Calculations on Au2InPd7Sn2 (space group No. 8) with HSE06 yield a theoretical band gap of 0.00 eV.

With HSE06, we obtain for Ba2N6BrF (space group No. 6) a theoretical band gap of 5.22 eV.

With HSE06, we obtain for SnCdSe2 (space group No. 156) a theoretical band gap of 0.77 eV.

Calculations on UWN4 (space group No. 123) (+0.5% (001) biaxial strain) with HSE06 yield a theoretical band gap of 0.00 eV.

With HSEsol, we obtain for ReSTe (space group No. 216) a theoretical band gap of 0.49 eV.

Calculations on Fe4IrCoGe2 (space group No. 115) with HISS yield a theoretical band gap of 0.00 eV.

Calculations on rock-salt BaS (+0.8% (111) biaxial strain) with QSGW yield a theoretical band gap of 4.13 eV. Measurements on unstrained BaS (Fm-3m) find a band gap of 4.0 eV.

With LDA, we obtain for ZrSn3S6Te2 (space group No. 156) a theoretical band gap of 0.00 eV.

With M06-SX, we obtain for Pd2SeS3 (space group P21) (-0.8% biaxial strain in the (001) plane) a theoretical band gap of 1.37 eV.

Calculations on Y2Sc2BiSe3 (space group Cmmm) (on the lattice of Y2Sc2BiTe3) with HSE06 yield a theoretical band gap of 0.00 eV.

With r²SCAN, we obtain for AgLiWO4 (space group No. 5) (ordered, space group C2) a theoretical band gap of 0.51 eV.

With PBEsol, we obtain for C2N2S (space group No. 64) a theoretical band gap of 3.75 eV.

With HSE06, we obtain for orthorhombic Bi2Se3 (-1.5% (001) biaxial strain) a theoretical band gap of 1.55 eV. In the lab, unstrained Bi2Se3 (quintuple-layer structure, R-3m) shows a band gap of 0.3 eV (ARPES).

With optB88-vdW, we obtain for TaWV2GeSi (space group No. 6) a theoretical band gap of 0.00 eV.

With HSE06, we obtain for Hf2MoSiC4 (space group No. 156) (ordering with P3m1 symmetry, 20% of pairs unlike) a theoretical band gap of 0.00 eV.

With GW (G₀W₀@PBEsol), we obtain for thortveitite-type In2Si2O7 a theoretical band gap of 5.00 eV.

Calculations on Mg6AgGa2 (space group No. 189) (using the Mg6CuGa2 cell parameters) with HSE06 yield a theoretical band gap of 0.00 eV.

Calculations on ordered Sb2S0.5Se1.5Te (space group No. 160) with r2SCAN0 yield a theoretical band gap of 1.28 eV.

With WC, we obtain for Rh5GaAs (space group No. 123) a theoretical band gap of 0.00 eV.

With evGW@r2SCAN, we obtain for ordered In0.5Ga0.5F3 (space group No. 148) a theoretical band gap of 9.92 eV.

Calculations on SbInF6 (space group No. 148) (-1.5% (0001) biaxial strain) with sX-LDA yield a theoretical band gap of 4.32 eV.

With rSCAN, we obtain for ZrPdAg (space group I4mm) a theoretical band gap of 0.00 eV.

With HSE06, we obtain for CsAgAu2Se2 (space group C2/m) (C2/m order with 33% unlike pairs) a theoretical band gap of 2.75 eV.

Calculations on IrGe2 (space group No. 12) with PBEsol yield a theoretical band gap of 0.00 eV.